{"formula": "ordered W0.5Mo0.5S2", "sg": "No. 59", "case": "two-dimensional (2D) nanosheet, 2 ML", "xc": "DFT-LDA", "ionization energy [eV]": 5.38}
{"formula": "ordered PbHf0.5Ti0.5O3", "sg": "No. 99", "case": "neutral Va_Ti center, calculated in a cell of 40 atoms", "xc": "PW91", "net spin moment of the cell [μB]": 2, "largest spin moment on one atom [μB]": 0.868}
{"formula": "Janus SnSSe", "sg": "No. 156", "case": "two-dimensional (2D) nanosheet, 5 ML", "xc": "revPBE+D3(BJ)", "remark": "doubtful", "ionization energy [eV]": 5.12}
{"formula": "ordered InSb0.5As0.5", "sg": "No. 115", "xc": "HSE06 hybrid DFT", "computed band gap [eV]": 0.00, "expt.": "InSb0.5As0.5 (alloy, zinc blende, F-43m): band gap 0.11 eV (film, 5 K, magneto-infrared transmission)"}
{"formula": "Ir2TaZrSi2", "sg": "No. 31", "case": "(100) surface plane, t_film = 5.8 Å", "xc": "r2SCAN meta-GGA", "work function [eV]": 4.61}
{"formula": "HfTi2CN2", "sg": "No. 44", "case": "Pb_Ti center (site 2 of 2), 1/10 substitution", "xc": "r²SCAN+rVV10", "remark": "doubtful: it includes the strain energy of another functional's geometry", "substitution energy [eV]": 8.33}
{"formula": "NaSbSeTe", "sg": "No. 31", "xc": "SevenNet-0+D3(BJ) (machine-learned potential)", "remark": "doubtful", "formation energy [eV/atom]": -0.56}
{"formula": "MnP-type PdSi", "sg": "No. 62", "case": "(010) surface plane, t_film = 8.6 Å", "xc": "DFT (PBEsol)", "density of states within about 0.2 eV of the Fermi level [states/eV per atom]": 0.410}
{"formula": "Ni6CoMn", "sg": "No. 123", "xc": "revPBE", "density of states within about 0.4 eV of the Fermi level [states/eV per atom]": 1.145, "spin polarisation near the Fermi level [%]": -52.24, "largest spin moment on one atom [μB]": 3.345}
{"formula": "ordered Mg0.75Zn0.25O", "sg": "No. 65", "case": "neutral Va_Mg center (site 1 of 2), calculated in a cell of 32 atoms", "xc": "r2SCAN meta-GGA", "net spin moment of the cell [μB]": 2, "largest spin moment on one atom [μB]": 0.176}
{"formula": "ordered Mo0.75W0.25S2", "sg": "No. 44", "case": "neutral Va_S center (site 4 of 4), 24-atom simulation cell, with respect to the elemental phases", "xc": "r²SCAN+D3(BJ)", "formation energy [eV]": 3.54}
{"formula": "Sb2Se3", "sg": "No. 62", "case": "two-dimensional (2D) nanosheet, 3 ML", "xc": "HSE06@PBE", "computed smallest direct gap [eV]": 1.344, "expt.": "bulk Sb2Se3 (Pnma): smallest direct gap 1.22 eV"}
{"formula": "ordered ZrGe0.5Si0.5S", "sg": "No. 115", "case": "neutral Va_Zr center, calculated in a cell of 24 atoms", "xc": "DFT (PBEsol)", "mean outward shift of the defect site's first shell of neighbours [Å]": -0.010, "largest shift of a host atom [Å]": 0.103}
{"formula": "CdPbTe2", "sg": "No. 166", "xc": "PET-OMAD-S (machine-learned potential)", "elastic constant C44 [GPa]": 24.19}
{"formula": "CrCS", "sg": "Pmn21", "case": "neutral C vacancy, 24-atom cell, from the pure elements", "xc": "DFT (PBEsol)", "formation energy [eV]": -1.09}
{"formula": "In2GaAl2As5", "sg": "R3m", "case": "(11-20) surface, 8.3 Å film", "xc": "r²SCAN+rVV10", "ionization energy [eV]": 5.39}
{"formula": "AlNaGe", "sg": "No. 129", "case": "(100) surface plane, t_film = 8.4 Å", "xc": "RPBE", "remark": "doubtful: it includes the strain energy of another functional's geometry", "surface energy [J/m2]": 0.47}
{"formula": "NaCl", "xc": "DFT (PBEsol)", "lattice constant a [Å]": 5.595, "expt.": "a = 5.638 Å (rock salt)"}
{"formula": "LaRbO2", "sg": "No. 166", "case": "(11-20) surface plane, t_film = 5.6 Å", "xc": "DFT (PBE)", "mean distance to the nearest neighbour [Å]": 2.476, "distance between the film's outermost nuclei [Å]": 3.999, "shortest distance between two atoms [Å]": 2.252}
{"formula": "ZnCuBe4", "sg": "No. 216", "xc": "DFT (PBE)", "formation energy [eV/atom]": -0.07}
{"formula": "BC8 C", "case": "Ga_C center, 1/32 substitution", "xc": "vdW-DF-C09", "net spin moment of the cell [μB]": 0.947, "largest spin moment on one atom [μB]": 0.392}
{"formula": "ordered Ta0.5Nb0.5P", "sg": "No. 44", "case": "(100) surface plane, t_film = 5.0 Å", "xc": "r2SCAN meta-GGA", "work function [eV]": 4.65}
{"formula": "HfZrGeSiO8", "sg": "I-4", "xc": "DFT (PBE)", "elastic constant C44 [GPa]": 69.09, "highest zone-centre vibration of the computed cell [cm⁻¹]": 815.5, "energy of mixing from Hf2GeSiO8 and Zr2GeSiO8 in the I-4 structure [meV/atom]": 0.335, "Poisson's ratio (Hill average)": 0.318, "longitudinal speed of sound in a polycrystal [km/s]": 7.091, "transverse speed of sound in a polycrystal [km/s]": 3.665}
{"formula": "ordered In0.25Ga0.75Te", "sg": "No. 156", "case": "neutral Va_Ga center (site 2 of 3), calculated in a cell of 32 atoms", "xc": "PBE+D3(BJ)", "mean outward shift of the defect site's first shell of neighbours [Å]": -0.509, "largest shift of a host atom [Å]": 1.231}
{"formula": "HfSiC2", "sg": "No. 160", "case": "(11-20) surface plane, t_film = 9.8 Å", "xc": "PET-MAD-S 1.6 (machine-learned potential)", "surface energy [J/m2]": 1.51}
{"formula": "Sn2V", "sg": "No. 70", "case": "(010) surface plane, t_film = 9.5 Å", "xc": "DFT (PBE)", "computed band gap [eV]": 0.00}
{"formula": "high-temperature clinoenstatite (MgSiO3)", "sg": "C2/c", "xc": "r2SCAN meta-GGA", "computed widest gap near the Fermi level [eV]": 5.480, "computed gap between filled and empty levels [eV]": 5.480, "expt.": "MgSiO3 (enstatite, Pbca): band gap 8.8 eV (300 K, normal-incidence specular reflectance)"}
{"formula": "ordered Ge0.5SiSn0.5C", "sg": "No. 44", "case": "(100) surface plane, t_film = 9.3 Å", "xc": "r2SCAN meta-GGA", "density of states within about 0.2 eV of the Fermi level [states/eV per atom]": 0.256}
{"formula": "ZrMgLi2O4", "sg": "No. 119", "xc": "r2SCAN meta-GGA", "lattice constant a [Å]": 4.209, "lattice constant c [Å]": 8.956, "density [g/cm³]": 4.049, "mean distance to the nearest neighbour [Å]": 2.095, "shortest distance between two atoms [Å]": 2.072}
{"formula": "ordered Sn0.25Si0.25Ge0.5", "sg": "No. 160", "case": "+3% biaxial strain in the (0001) plane ({111} of the parent cubic lattice)", "xc": "DFT (PBE)", "density of states within about 0.4 eV of the Fermi level [states/eV per atom]": 0.096}
{"formula": "ordered NiPtGe0.5Si1.5", "sg": "No. 6", "xc": "DFT (PBE)", "mean distance from Pt to its 10 nearest neighbours [Å]": 2.630, "mean distance from Ni to its 10 nearest neighbours [Å]": 2.621}
{"formula": "CaO", "xc": "MS2", "computed smallest direct gap [eV]": 4.434, "expt.": "smallest direct gap 6.88 eV (NaCl structure, 2 K, at X)"}